Relaxed structures from a DFT study of Re on In's site in InP (F-43m)

They can include metastable forms and reference structures, such as a clean host or a free molecule. Learned potentials proposed many of the starting structures, and made any amorphous part.

A periodic cell (In26P27Re, charge +1, net moment 1 μB), relaxed in HSE06:
54
Lattice="-8.8286 0 8.8286 0 8.8286 8.8286 -8.8286 8.8286 0" pbc="T T T"
In -2.923 2.928 0.028
In -5.888 5.896 0.018
In -2.927 0.032 2.931
In -0.033 2.941 2.937
In -5.89 2.954 2.946
In -8.809 5.902 2.937
In -2.951 5.885 2.95
In -5.898 8.816 2.935
P -4.412 4.405 4.416
P -7.359 7.36 4.423
P -10.287 10.292 4.428
In -5.903 0.031 5.899
In -8.797 2.94 5.891
In -2.936 2.952 5.885
In -11.774 5.9 5.89
In -5.878 5.883 5.878
In -0.022 5.902 5.891
In -8.823 8.828 5.904
In -2.928 8.814 5.896
In -5.89 11.776 5.895
P -7.356 4.423 7.358
P -10.298 7.354 7.361
P -4.421 7.359 7.358
P -13.232 10.296 7.361
P -7.355 10.303 7.362
P -10.292 13.243 7.363
In -5.905 2.929 8.802
In -8.828 5.895 8.828
In -2.938 5.899 8.809
In -11.761 8.829 8.83
In -5.896 8.829 8.828
In -8.827 11.771 8.83
Re -8.825 17.628 8.831
P -16.326 10.159 10.161
P -10.19 16.312 10.165
P -10.298 4.424 10.301
P -13.235 7.36 10.3
P -7.357 7.354 10.297
P -10.3 10.303 10.297
P -4.424 10.297 10.299
P -13.252 13.235 10.292
P -7.362 13.244 10.297
In -5.884 5.898 11.766
In -8.832 8.829 11.753
In -11.769 11.776 11.76
P -10.296 7.36 13.234
P -13.24 10.314 13.245
P -7.366 10.293 13.231
P -16.182 13.241 13.24
P -10.306 13.241 13.247
P -13.243 16.203 13.243
P -13.23 13.233 16.191
P -10.158 10.157 16.33
P -16.298 16.308 16.322

A periodic cell (In26P27Re, charge +3, net moment 1 μB), relaxed in DD-RSH-CAM:
54
Lattice="-8.8286 0 8.8286 0 8.8286 8.8286 -8.8286 8.8286 0" pbc="T T T"
In -5.886 5.883 0.048
In -2.963 2.99 0.066
In -8.778 5.889 2.942
In -2.948 0.044 2.951
In -5.883 2.958 2.951
In -0.066 2.988 2.973
In -2.959 5.89 2.951
In -5.878 8.79 2.959
P -4.411 4.407 4.417
P -7.362 7.357 4.431
P -10.281 10.275 4.43
In -8.761 3 5.846
In -5.879 0.045 5.879
In -2.94 2.956 5.88
In -11.769 5.905 5.891
In -5.869 5.889 5.877
In -0.053 5.882 5.88
In -8.818 8.826 5.916
In -2.954 8.785 5.866
In -5.896 11.765 5.899
P -7.37 4.445 7.369
P -10.306 7.358 7.355
P -4.421 7.364 7.368
P -13.232 10.28 7.371
P -7.353 10.296 7.359
P -10.287 13.217 7.37
In -5.87 2.98 8.765
In -8.828 5.933 8.83
In -2.945 5.879 8.779
In -11.749 8.83 8.835
In -5.907 8.831 8.824
In -8.826 11.746 8.831
Re -8.821 17.613 8.835
P -16.345 10.119 10.125
P -10.191 16.321 10.17
P -10.285 4.446 10.291
P -13.236 7.363 10.293
P -7.348 7.359 10.305
P -10.302 10.297 10.3
P -4.421 10.282 10.289
P -13.242 13.241 10.305
P -7.364 13.218 10.294
In -8.836 8.828 11.741
In -5.889 5.899 11.766
In -11.764 11.765 11.755
P -10.292 7.36 13.226
P -13.242 10.317 13.244
P -7.373 10.278 13.231
P -16.174 13.243 13.25
P -10.316 13.248 13.233
P -13.244 16.189 13.243
P -13.245 13.243 16.177
P -16.302 16.32 16.311
P -10.131 10.102 16.377

A periodic cell (In26P27Re, charge +2, net moment 2 μB), relaxed in DD-RSH-CAM:
54
Lattice="-8.8286 0 8.8286 0 8.8286 8.8286 -8.8286 8.8286 0" pbc="T T T"
In -5.88 5.887 0.043
In -2.946 2.954 0.054
In -5.883 2.954 2.946
In -0.05 2.953 2.945
In -8.79 5.887 2.948
In -5.886 8.803 2.942
In -2.95 0.053 2.951
In -2.951 5.889 2.952
P -4.413 4.411 4.416
P -7.359 7.365 4.422
P -10.288 10.29 4.431
In -5.878 0.053 5.878
In -8.779 2.952 5.883
In -2.945 2.953 5.882
In -11.764 5.894 5.893
In -5.878 5.889 5.876
In -0.041 5.888 5.88
In -8.823 8.827 5.906
In -2.944 8.802 5.885
In -5.896 11.77 5.895
P -7.364 4.432 7.363
P -10.3 7.356 7.356
P -4.423 7.366 7.36
P -13.226 10.29 7.367
P -7.356 10.3 7.358
P -10.289 13.23 7.366
In -5.883 2.953 8.775
In -8.828 5.913 8.829
In -2.949 5.886 8.783
In -11.751 8.827 8.833
In -5.906 8.828 8.825
In -8.827 11.754 8.83
Re -8.824 17.613 8.833
P -16.344 10.161 10.136
P -10.189 16.312 10.181
P -10.292 4.432 10.296
P -13.234 7.366 10.299
P -7.355 7.356 10.303
P -10.3 10.3 10.301
P -4.429 10.29 10.292
P -13.244 13.238 10.3
P -7.364 13.232 10.294
In -5.892 5.893 11.765
In -8.832 8.829 11.751
In -11.762 11.77 11.761
P -10.296 7.366 13.235
P -13.242 10.316 13.243
P -7.366 10.291 13.229
P -16.184 13.239 13.242
P -10.302 13.238 13.246
P -13.241 16.185 13.243
P -13.239 13.238 16.186
P -16.299 16.312 16.302
P -10.134 10.15 16.358

A periodic cell (In26P27Re, charge -1, net moment 1 μB), relaxed in DD-RSH-CAM:
54
Lattice="-8.8286 0 8.8286 0 8.8286 8.8286 -8.8286 8.8286 0" pbc="T T T"
In -5.881 2.943 2.943
In -8.842 5.942 2.906
P -4.409 4.413 4.418
P -7.345 7.354 4.422
P -10.298 10.299 4.413
In -5.886 5.882 5.9
In -8.822 8.834 5.883
In -11.765 11.776 5.891
P -7.355 4.388 7.362
P -10.294 7.354 7.362
P -4.405 7.357 7.359
P -13.244 10.299 7.357
P -7.351 10.307 7.361
P -10.296 13.257 7.357
Re -8.829 0.075 8.827
In -14.755 5.944 8.815
In -8.825 5.873 8.83
In -11.774 8.834 8.832
In -5.875 8.835 8.831
In -8.822 11.796 8.833
In -14.743 11.724 8.861
In -11.713 14.779 8.854
P -10.103 16.343 10.132
P -16.273 10.125 10.216
P -10.291 4.389 10.301
P -13.236 7.355 10.31
P -7.353 7.353 10.302
P -10.295 10.307 10.303
P -4.399 10.296 10.306
P -13.235 13.252 10.283
P -7.346 13.256 10.311
In -17.623 11.726 11.745
In -11.705 17.628 11.717
In -11.757 5.881 11.767
In -14.714 8.844 11.773
In -8.825 8.835 11.779
In -11.77 11.791 11.777
In -14.7 14.716 11.781
P -10.296 7.355 13.246
P -13.236 10.316 13.248
P -16.196 13.253 13.248
P -10.284 13.255 13.243
P -13.238 16.22 13.246
P -7.348 10.298 13.253
In -11.76 8.845 14.72
In -8.853 11.734 14.738
In -14.706 11.792 14.715
In -11.777 14.717 14.71
In -17.629 14.777 14.766
In -14.768 17.629 14.777
P -13.241 13.255 16.205
P -10.211 10.153 16.266
P -16.356 16.344 16.377
In -11.741 11.732 17.63

A periodic cell (In26P27Re, charge +4), relaxed in DD-RSH-CAM with forces of up to 0.18 eV/Å left:
54
Lattice="-8.8286 0 8.8286 0 8.8286 8.8286 -8.8286 8.8286 0" pbc="T T T"
In -3.012 3.024 0.091
In -5.867 5.878 0.073
In -2.972 0.065 2.974
In -5.875 2.952 2.951
In -0.081 3.005 2.997
In -8.759 5.879 2.959
In -2.956 5.879 2.96
In -5.845 8.767 2.984
P -4.409 4.396 4.418
P -7.359 7.362 4.435
P -10.271 10.262 4.436
In -8.741 3.022 5.816
In -3.006 8.761 5.823
In -5.854 0.065 5.853
In -2.948 2.947 5.882
In -11.76 5.91 5.897
In -5.871 5.878 5.87
In -0.07 5.875 5.865
In -8.812 8.816 5.929
In -5.914 11.773 5.908
P -7.375 4.438 7.378
P -10.301 7.355 7.356
P -4.434 7.367 7.365
P -13.222 10.26 7.387
P -7.356 10.299 7.357
P -10.279 13.213 7.378
In -5.834 3.003 8.745
In -8.827 5.935 8.829
In -2.966 5.872 8.756
In -11.727 8.815 8.845
In -5.929 8.821 8.816
In -8.824 11.732 8.833
Re -8.819 17.612 8.837
P -16.383 10.114 10.095
P -10.157 16.333 10.145
P -10.278 4.438 10.284
P -13.221 7.364 10.299
P -7.353 7.356 10.304
P -10.299 10.3 10.301
P -4.431 10.265 10.276
P -7.369 13.214 10.289
P -13.237 13.252 10.311
In -8.839 8.821 11.728
In -11.75 11.772 11.743
In -5.896 5.903 11.76
P -10.291 7.368 13.224
P -7.38 10.267 13.225
P -13.249 10.356 13.238
P -10.321 13.258 13.23
P -13.242 16.177 13.242
P -16.174 13.255 13.251
P -13.255 13.258 16.166
P -16.33 16.334 16.338
P -10.079 10.093 16.416

A periodic cell (In26P27Re, charge -2), relaxed in DD-RSH-CAM:
54
Lattice="-8.8286 0 8.8286 0 8.8286 8.8286 -8.8286 8.8286 0" pbc="T T T"
In -8.853 5.975 2.879
P -4.403 4.405 4.41
P -7.336 7.353 4.415
P -10.295 10.297 4.396
In -5.888 5.872 5.898
In -8.814 8.839 5.87
In -11.758 11.767 5.888
P -4.401 7.352 7.348
P -13.252 10.295 7.346
P -10.298 13.27 7.34
P -7.353 4.367 7.354
P -10.29 7.355 7.353
P -7.347 10.322 7.35
Re -8.85 0.168 8.795
In -8.821 5.861 8.818
In -11.776 8.838 8.827
In -5.868 8.84 8.814
In -8.818 11.82 8.824
In -14.748 11.701 8.881
In -11.683 14.811 8.866
P -10.036 16.387 10.072
P -16.259 10.075 10.22
P -10.283 4.369 10.288
P -13.233 7.355 10.307
P -7.351 7.355 10.287
P -10.293 10.32 10.292
P -4.388 10.294 10.295
P -13.235 13.266 10.259
P -7.335 13.268 10.31
In -11.747 5.87 11.75
In -17.591 11.704 11.729
In -11.673 17.601 11.678
In -8.826 8.84 11.769
In -14.697 8.857 11.781
In -11.773 11.813 11.769
In -5.879 11.764 11.759
In -14.693 14.717 11.774
P -10.291 7.348 13.233
P -13.231 10.332 13.239
P -7.343 10.293 13.247
P -16.203 13.266 13.234
P -10.281 13.277 13.229
P -13.238 16.24 13.23
In -11.776 8.84 14.685
In -8.872 11.731 14.713
In -14.697 11.814 14.699
In -11.783 14.725 14.692
In -17.602 14.808 14.78
In -14.795 17.597 14.793
P -10.251 10.148 16.204
P -13.241 13.276 16.2
P -16.407 16.389 16.429
In -11.744 11.728 17.594
In -14.772 14.806 17.62

A periodic cell (In26P27Re, charge -4), relaxed in DD-RSH-CAM:
54
Lattice="-8.8286 0 8.8286 0 8.8286 8.8286 -8.8286 8.8286 0" pbc="T T T"
In -5.925 8.837 2.915
P -4.42 4.412 4.408
P -7.386 7.303 4.379
P -10.3 10.306 4.397
In -8.824 8.815 5.847
In -5.908 5.888 5.907
In -11.769 11.771 5.897
P -7.357 10.294 7.345
P -10.306 13.27 7.348
P -7.36 4.361 7.364
P -10.309 7.347 7.351
P -4.379 7.316 7.37
P -13.272 10.302 7.36
Re -8.848 0.257 8.813
In -8.83 5.855 8.826
In -11.814 8.815 8.835
In -5.853 8.822 8.809
In -8.838 11.8 8.819
In -14.761 11.718 8.926
In -11.64 14.795 8.942
P -10.029 16.471 10.035
P -16.27 10.144 10.228
P -10.293 4.362 10.296
P -13.287 7.308 10.272
P -7.355 7.355 10.298
P -10.312 10.293 10.298
P -4.396 10.31 10.286
P -13.241 13.265 10.286
P -7.369 13.273 10.289
In -8.962 14.786 11.642
In -11.756 5.888 11.743
In -17.567 11.718 11.733
In -5.908 11.778 11.744
In -11.675 17.605 11.669
In -8.846 8.819 11.798
In -11.81 11.783 11.786
In -14.693 14.703 11.787
P -13.259 10.286 13.226
P -16.191 13.263 13.238
P -10.316 13.255 13.229
P -13.248 16.257 13.236
P -10.283 7.31 13.269
P -7.369 10.31 13.252
In -11.758 8.852 14.714
In -8.918 11.738 14.745
In -14.698 11.784 14.675
In -11.804 14.702 14.685
In -17.54 14.789 14.835
In -14.825 17.601 14.805
P -10.249 10.178 16.229
P -13.262 13.259 16.176
P -16.466 16.473 16.447
In -14.855 14.793 17.524
In -11.736 11.74 17.561

A periodic cell (In26P27Re, charge -3, net moment 1 μB), relaxed in DD-RSH-CAM:
54
Lattice="-8.8286 0 8.8286 0 8.8286 8.8286 -8.8286 8.8286 0" pbc="T T T"
P -4.405 4.407 4.409
P -7.349 7.336 4.393
P -10.287 10.303 4.389
In -5.887 5.886 5.898
In -8.811 8.83 5.856
In -11.76 11.761 5.888
P -7.343 10.31 7.346
P -10.298 13.261 7.34
P -7.348 4.374 7.354
P -4.38 7.34 7.357
P -10.294 7.356 7.35
P -13.262 10.3 7.354
Re -8.841 0.183 8.803
In -8.82 5.863 8.819
In -11.79 8.831 8.829
In -5.853 8.834 8.811
In -8.819 11.811 8.822
In -14.752 11.717 8.904
In -11.662 14.795 8.895
P -10.023 16.395 10.05
P -16.271 10.123 10.211
P -10.284 4.376 10.293
P -13.256 7.339 10.292
P -7.347 7.358 10.292
P -10.297 10.309 10.295
P -4.378 10.3 10.29
P -13.233 13.269 10.274
P -7.339 13.263 10.304
In -11.749 5.885 11.749
In -17.568 11.72 11.727
In -8.89 14.788 11.682
In -11.654 17.594 11.664
In -8.829 8.834 11.784
In -14.726 8.866 11.752
In -11.786 11.8 11.779
In -5.882 11.761 11.755
In -14.683 14.719 11.782
P -13.235 10.307 13.235
P -16.185 13.268 13.235
P -10.294 13.27 13.229
P -13.236 16.262 13.232
P -10.282 7.334 13.252
P -7.351 10.301 13.256
In -11.747 8.859 14.711
In -8.892 11.74 14.73
In -14.687 11.802 14.687
In -11.79 14.722 14.684
In -17.573 14.79 14.798
In -14.813 17.59 14.808
P -10.229 10.171 16.23
P -13.241 13.271 16.186
P -16.432 16.395 16.437
In -11.73 11.738 17.576
In -14.798 14.793 17.58

A periodic cell (In26P27Re, net moment 2 μB), relaxed in DD-RSH-CAM:
54
Lattice="-8.8286 0 8.8286 0 8.8286 8.8286 -8.8286 8.8286 0" pbc="T T T"
In -5.924 5.926 0.004
In -5.886 2.943 2.946
In -8.825 5.929 2.919
In -2.937 5.87 2.931
In -11.721 8.821 2.902
In -8.827 11.747 2.929
In -5.873 8.818 2.963
P -4.412 4.409 4.416
P -7.35 7.349 4.431
P -10.292 10.293 4.418
In -2.94 2.946 5.884
In -5.89 5.869 5.9
In -8.821 8.831 5.894
In -2.954 8.822 5.869
P -7.368 4.39 7.37
P -10.302 7.356 7.359
P -4.416 7.351 7.355
P -13.245 10.295 7.356
P -7.351 10.304 7.361
P -10.293 13.245 7.355
Re -8.83 0.08 8.826
In -8.829 5.889 8.828
In -2.899 5.931 8.826
In -11.775 8.832 8.831
In -5.881 8.831 8.828
In -14.74 11.732 8.839
In -2.926 11.737 8.814
In -8.826 11.781 8.831
P -10.132 16.331 10.14
P -16.262 10.115 10.238
P -10.291 4.39 10.286
P -13.237 7.351 10.305
P -7.354 7.355 10.3
P -10.303 10.305 10.298
P -4.409 10.294 10.304
P -7.358 13.246 10.309
P -13.24 13.25 10.281
In -8.833 8.832 11.764
In -11.775 11.784 11.767
In -14.706 14.719 11.772
P -10.304 7.353 13.23
P -13.241 10.316 13.244
P -7.363 10.293 13.243
P -16.19 13.251 13.247
P -10.299 13.254 13.238
P -13.243 16.213 13.243
In -8.834 5.931 14.74
In -14.711 11.783 14.718
In -8.836 11.752 14.72
In -11.78 14.721 14.712
In -5.935 8.821 14.756
P -10.228 10.137 16.246
P -13.246 13.253 16.2
P -16.344 16.329 16.356

A periodic cell (In26P27Re), relaxed in DD-RSH-CAM:
54
Lattice="-8.8286 0 8.8286 0 8.8286 8.8286 -8.8286 8.8286 0" pbc="T T T"
In -2.912 2.913 0.004
In -2.908 0.008 2.91
In -5.887 2.948 2.941
In -0.003 2.914 2.914
In -8.831 5.915 2.925
In -2.948 5.886 2.945
P -4.412 4.406 4.416
P -7.354 7.358 4.419
P -10.295 10.297 4.421
In -5.92 0.008 5.918
In -8.826 2.915 5.914
In -2.94 2.947 5.889
In -11.777 5.894 5.883
In -5.881 5.885 5.883
In -8.826 8.829 5.892
P -7.353 4.415 7.354
P -10.298 7.351 7.36
P -4.415 7.358 7.357
P -13.238 10.297 7.36
P -7.356 10.302 7.361
P -10.296 13.248 7.359
In -5.917 2.913 8.824
In -14.737 5.916 8.827
In -8.828 5.882 8.829
In -2.917 5.917 8.83
In -11.769 8.829 8.829
In -5.887 8.828 8.829
In -8.828 11.78 8.829
Re -8.827 17.635 8.83
P -16.321 10.161 10.165
P -10.161 16.313 10.166
P -10.302 4.415 10.306
P -13.241 7.358 10.302
P -7.357 7.351 10.298
P -10.299 10.302 10.299
P -4.417 10.297 10.299
P -13.249 13.239 10.287
P -7.358 13.249 10.3
In -5.881 5.892 11.773
In -14.736 8.837 11.751
In -8.829 8.829 11.766
In -11.769 11.783 11.765
P -10.3 7.358 13.24
P -13.241 10.315 13.244
P -7.36 10.298 13.238
P -16.194 13.239 13.236
P -13.243 16.213 13.243
P -10.294 13.238 13.251
In -8.827 5.916 14.735
In -11.748 8.835 14.737
In -14.719 11.783 14.718
P -13.235 13.238 16.196
P -10.164 10.163 16.321
P -16.321 16.313 16.322

A periodic cell (In26P27Re, charge +1, net moment 3 μB), relaxed in DD-RSH-CAM:
54
Lattice="-8.8286 0 8.8286 0 8.8286 8.8286 -8.8286 8.8286 0" pbc="T T T"
In -5.894 5.92 0.028
In -2.929 0.039 2.93
In -5.887 2.949 2.941
In -8.804 5.919 2.938
In -2.935 5.862 2.939
In -8.837 11.751 2.937
In -5.854 8.807 2.977
P -4.413 4.402 4.415
P -7.345 7.354 4.436
P -10.288 10.291 4.429
In -5.901 0.039 5.898
In -2.94 2.952 5.889
In -11.77 5.894 5.889
In -5.889 5.862 5.894
In -8.819 8.825 5.902
In -2.972 8.814 5.854
In -5.892 11.785 5.893
P -4.43 7.36 7.348
P -7.371 4.389 7.367
P -10.297 7.352 7.361
P -13.23 10.291 7.369
P -7.356 10.307 7.359
P -10.292 13.247 7.363
Re -8.83 0.046 8.828
In -5.898 2.919 8.817
In -8.829 5.887 8.828
In -2.93 5.925 8.799
In -11.757 8.825 8.838
In -5.901 8.827 8.822
In -8.825 11.775 8.832
In -2.937 11.753 8.832
P -16.258 10.11 10.231
P -10.159 16.321 10.173
P -10.287 4.389 10.288
P -13.223 7.355 10.314
P -7.359 7.351 10.297
P -10.3 10.307 10.299
P -4.423 10.292 10.289
P -7.359 13.249 10.3
P -13.24 13.25 10.287
In -5.888 5.892 11.767
In -8.835 8.827 11.754
In -11.766 11.785 11.763
P -10.307 7.359 13.226
P -13.243 10.33 13.243
P -7.368 10.293 13.232
P -16.193 13.251 13.246
P -10.298 13.253 13.239
P -13.243 16.197 13.243
In -8.854 5.924 14.724
In -8.827 11.755 14.714
P -13.246 13.253 16.193
P -10.227 10.128 16.254
P -16.314 16.322 16.327

A periodic cell (In26P27Re, charge +1, net moment 1 μB), relaxed in DD-RSH-CAM:
54
Lattice="-8.8286 0 8.8286 0 8.8286 8.8286 -8.8286 8.8286 0" pbc="T T T"
In -2.92 2.926 0.026
In -5.888 5.897 0.018
In -2.926 0.032 2.93
In -0.031 2.938 2.934
In -5.891 2.954 2.945
In -8.81 5.904 2.937
In -2.951 5.883 2.95
In -5.899 8.818 2.933
P -4.412 4.404 4.416
P -7.358 7.36 4.423
P -10.286 10.292 4.428
In -5.904 0.031 5.9
In -8.799 2.937 5.894
In -2.935 2.952 5.885
In -11.774 5.899 5.89
In -5.879 5.882 5.878
In -0.021 5.904 5.891
In -8.822 8.827 5.904
In -2.926 8.816 5.898
In -5.89 11.777 5.895
P -7.357 4.422 7.358
P -10.298 7.354 7.361
P -4.422 7.359 7.357
P -13.232 10.296 7.362
P -7.355 10.304 7.362
P -10.291 13.244 7.363
In -5.908 2.926 8.804
In -8.828 5.894 8.828
In -2.938 5.9 8.809
In -11.76 8.829 8.831
In -5.896 8.829 8.827
In -8.827 11.771 8.83
Re -8.824 17.626 8.831
P -16.33 10.156 10.157
P -10.187 16.314 10.162
P -10.298 4.423 10.301
P -13.235 7.361 10.301
P -7.358 7.354 10.297
P -10.3 10.304 10.297
P -4.425 10.297 10.298
P -13.253 13.235 10.292
P -7.362 13.246 10.297
In -5.884 5.898 11.766
In -8.832 8.828 11.753
In -11.769 11.777 11.76
P -10.297 7.361 13.233
P -13.24 10.315 13.245
P -7.367 10.293 13.23
P -16.182 13.241 13.239
P -10.305 13.24 13.248
P -13.243 16.204 13.243
P -13.23 13.233 16.191
P -10.153 10.154 16.334
P -16.3 16.311 16.324
